Computed values

Calculations on the GaAlBAs3(11-20) surface (space group P3m1) (9.6 Å thick) with revPBE yield an IP of 4.89 eV. Calculations on the (001) surface of GeSiO4 (space group P21/c) (9.4 Å film) with PBE+D3(BJ) (remark: doubtful: it includes the strain energy of another functional's geometry) yield a specific surface energy of 1.92 J m-2. Calculations on the B1 manganous oxide(001) surface (10.8 Å thick) with optB88-vdW (remark: not the ground state) yield an electron work function of 3.04 eV. With r2SCAN meta-GGA, we obtain for the Pb3C2Ge(11-20) surface (space group P3m1) (8.0 Å thick) (remark: doubtful: it includes the strain energy of another functional's geometry) a specific surface energy of 0.64 J m-2. With DFT (PBE), we obtain for AlInN2 (space group Cm) a heat of formation of -0.60 eV per atom. Calculations on a neutral Si vacancy (site 2 of 2) in NbTi3Si4 (space group Pmmm) (32-atom cell, from the pure elements) with DFT (PBEsol) yield an E_f of 2.25 eV. With PET-OMAD-S+D3(BJ) (machine-learned potential), we obtain for MgCdCl4 (space group C2/m) a bulk modulus B of 25 GPa. Calculations on Rh3Pb2Se2 (space group R-3m) with r2SCAN meta-GGA yield an electronic density of states near the Fermi level (within about 0.4 eV) of 0.465 states/eV per atom. Calculations on wurtzite CuCl (space group P63mc) with CHGNet 0.3.0 (machine-learned potential) yield a V/N of 19.7 Å3/atom. When it is measured, the volume is 21.25 Å³/atom (diffraction). With rSCAN, we obtain for the (110) surface of rock-salt KCl (space group Fm-3m) (6.6 Å film) (remark: doubtful: it includes the strain energy of another functional's geometry) a specific surface energy of 0.30 J m-2. When KCl (Fm-3m) is measured, the mean surface energy is 0.11 J/m² (298 K). Calculations on O_N in delta-titanium(III) nitride (O doping level: 12.5%) with DFT (PBE) yield an electronic density of states near the Fermi level (within about 0.4 eV) of 0.402 states/eV per atom. With DFT (PBEsol), we obtain for V_O[0] (next to 2 Hf) in HfZrO4 (hafnium zirconate) (space group P-4m2) (24 atoms/cell) a max. displacement of host atoms of 0.074 angstrom. With PW91, we obtain for the Mg2SnSiN4(100) surface (space group I-4) (4.7 Å thick) (remark: doubtful: it includes the strain energy of another functional's geometry) a specific surface energy of 1.55 J m-2. With DFT (PBEsol), we obtain for N_O (site 1 of 2) in byströmite (magnesium antimonate) (substituted fraction x = 1/24) a total spin moment ms of the cell of 1 μ_B and a maximum site-projected spin moment of 0.643 μ_B. With PBE+D3(BJ), we obtain for WMoSe2Te2 (space group P3m1) an a-axis lattice constant of 3.387 angstrom and a lattice parameter c of 13.26 angstrom. With DFT (PBE), we obtain for CaZn2Sb2 (space group P-3m1) an electronic density of states near the Fermi level (within about 0.4 eV) of 0.063 states/eV per atom.